| Crystal | Space group | System | Functional | Remark | Result | experimental value |
|---|---|---|---|---|---|---|
| monoclinic Ga$_{2}$In$_{3}$P$_{5}$ | No. 8 | $\mathrm{Al_{In}}$ (site 1 of 3), 1/9 substitution | LAK | doubtful: it includes the strain energy of another functional's geometry | ΔE$_{sub}$ -0.63 eV | - |
| orthorhombic Sn$_{3}$GeS$_{4}$Se$_{4}$ | No. 16 | - | HSE06+D3(BJ) | doubtful: it includes the strain energy of another functional's geometry | E$_{mix}$ (ref. SnSSe and GeSSe, both Pccm) 8.810 meV atom⁻¹ | - |
| Si6CGe5 | P1 | neutral C-on-Ge antisite (site 3 of 3), 36-atom cell, from the pure elements | PET-MAD-S 1.6 (machine-learned potential) | - | E$_{f}$ 1.34 eV | - |
| orthorhombic SrSnO3 | Pnma | - | HSE06 | - | calculated largest E$_{g}$ near the Fermi energy 3.534 eV; calculated highest occupied to lowest unoccupied eigenvalue gap 3.534 eV | optical gap 4.1 eV (roughly, an indirect gap, at an unstated temperature) |
| monoclinic Ga$_{2}$In$_{6}$As$_{7}$Sb | No. 8 | neutral $\mathrm{Sb_{In}}$ (site 3 of 6), supercell size: 48 atoms, reference: pure elements | mBEEF | doubtful: it includes the strain energy of another functional's geometry | E$_{f}$ 1.98 eV | - |
| hexagonal InZr$_{4}$SiC$_{2}$ | No. 187 | - | HSE06 | doubtful: it includes the strain energy of another functional's geometry | E$_{form}$ -0.87 eV per atom | - |
| tetragonal Zr$_{2}$N$_{2}$O | No. 139 | - | r2SCAN | - | mean atomic volume 17.8 Å³ per atom | - |
| BaCaCu2Si2 | P-3m1 | Bi substituting for Si, 1 in 8 | AM05 | doubtful: it includes the strain energy of another functional's geometry | ΔE$_{sub}$ -0.26 eV | - |
| Ta8Zn | - | (110) film, about 14 Å thick, with Nb for the outermost Ta | HSE06 | - | work function 4.81 eV | - |
| rhombohedral ZnFeLa$_{2}$O$_{6}$ | No. 148 | $\mathrm{Sr_{La}}$, 1/8 substitution | HISS | - | total magnetic moment per cell 15 μB; highest spin magnetic moment among all atomic sites 3.544 μB | - |
| trigonal Ti$_{3}$Hf$_{3}$GeSi$_{2}$ | No. 157 | - | MVS | - | average DOS within approximately ±0.4 eV of the Fermi level 0.516 states/eV per atom | - |
| monoclinic Sn$_{2}$SrBa$_{2}$Sb$_{4}$ | No. 12 | - | PET-OMat-S (machine-learned potential) | - | E$_{form}$ -0.65 eV per atom | - |
| monoclinic GaInS$_{3}$ | No. 9 | - | PBEsol | - | electron effective mass 0.21 m0 | - |
| BaMgS2 | Pnma | (001) surface, 20.7 Å film | PBEsol | - | VBM depth below vacuum 5.80 eV | - |
| cubic GaTi$_{3}$ | No. 223 | - | HSE06 | - | average DOS within approximately ±0.4 eV of the Fermi level 0.946 states/eV per atom | - |
| monoclinic SnVS$_{2}$Se$_{2}$ | No. 8 | $\mathrm{I_{Se}}$ (next to 1 Sn and 2 V), 1/12 substitution | r²SCAN+D3(BJ) | - | a-axis lattice constant 13.43 Å; lattice parameter b 3.589 Å; lattice constant c 6.403 Å; ⟨d$_{NN}$⟩ (dopant site, 3-fold coordination) 3.011 Å; relative change in mean atomic volume 3.059 % | - |
| Cu2CdSiS3Se | Cm | Cl substituting for S (site 1 of 2), 1 in 12 | LDA | doubtful: it includes the strain energy of another functional's geometry | ΔE$_{sub}$ 1.50 eV | - |
| orthorhombic Al$_{4}$Cu$_{2}$NiIr | No. 35 | - | r2SCAN | - | a-axis lattice constant 5.145 Å; lattice parameter b 7.824 Å; lattice constant c 5.145 Å | - |
| (010)-oriented orthorhombic Zn$_{3}$S$_{2}$Te surface | No. 44 | thickness t = 11.9 Å | HSE06 | - | mean distance to the closest neighbouring atom 2.365 Å; vertical distance between the film's topmost and bottommost nuclei 10.28 Å; minimum distance between any two atoms 2.289 Å | - |
| thortveitite-type indium disilicate | - | $\mathrm{Se_{In}}$, 1/6 substitution | vdW-DF2 | - | total magnetic moment per cell 1 μB; highest spin magnetic moment among all atomic sites 0.580 μB | - |
| orthorhombic SnInI$_{3}$ | No. 63 | $\mathrm{Se_{I}}$ (site 2 of 2), 1/18 substitution | HSE12s | - | calculated largest E$_{g}$ near the Fermi energy 0.772 eV; calculated highest occupied to lowest unoccupied eigenvalue gap 0.765 eV; total magnetic moment per cell 1 μB; highest spin magnetic moment among all atomic sites 0.287 μB | - |
| trigonal In$_{7}$Mg$_{2}$ | No. 162 | - | HSEsol | - | calculated band-gap energy 0.00 eV | - |
| NbRh4Al5 | P4/mmm | (110) surface, 8.3 Å film | r²SCAN+D3(BJ) | doubtful: it includes the strain energy of another functional's geometry | γ$_{surf}$ 2.44 J/m2 | - |
| tetragonal GaIn$_{7}$As$_{8}$ | No. 119 | - | SG4 | - | calculated highest occupied to lowest unoccupied eigenvalue gap 0.023 eV | - |
| (010)-oriented monoclinic NiNbZrP surface | No. 11 | thickness t = 8.9 Å | HISS | - | average DOS within approximately ±0.2 eV of the Fermi level 0.584 states/eV per atom | - |
| trigonal TaZrC$_{2}$ | No. 156 | $\mathrm{Pb_{Ta}}$ (site 2 of 3), 1/9 substitution | r2SCAN | - | a-axis lattice constant 3.260 Å; lattice constant c 16.00 Å; ⟨d$_{NN}$⟩ (dopant site, 6-fold coordination) 2.396 Å; relative change in mean atomic volume 2.263 % | - |
| tetragonal CeTeCl | No. 129 | - | PBEsol | - | mean atomic volume 26.3 Å³ per atom | - |
| (11-20)-oriented hexagonal PtIrTi surface | No. 194 | thickness t = 8.7 Å | LDA | - | average DOS within approximately ±0.2 eV of the Fermi level 0.693 states/eV per atom | - |
| AgCoF4 | Cmmm | (010) surface, 3.6 Å film | HSE06 | not the ground state | γ$_{surf}$ 0.15 J/m2 | - |
| trigonal ZnCd$_{3}$S$_{2}$Te$_{2}$ | No. 156 | neutral $\mathrm{V_{Cd}}$ (site 3 of 3), supercell size: 32 atoms, reference: pure elements | PBEsol | doubtful | E$_{f}$ 2.47 eV | - |
| (010)-oriented monoclinic Al$_{2}$In$_{3}$P$_{5}$ surface | No. 12 | thickness t = 7.5 Å | PET-MAD-S 1.6 (machine-learned potential) | - | γ$_{surf}$ 0.74 J/m2 | - |
| In2V2O7 | C2/m | (110) surface, 10.3 Å film | r2SCAN | - | net spin moment 0.00 μB per atom | - |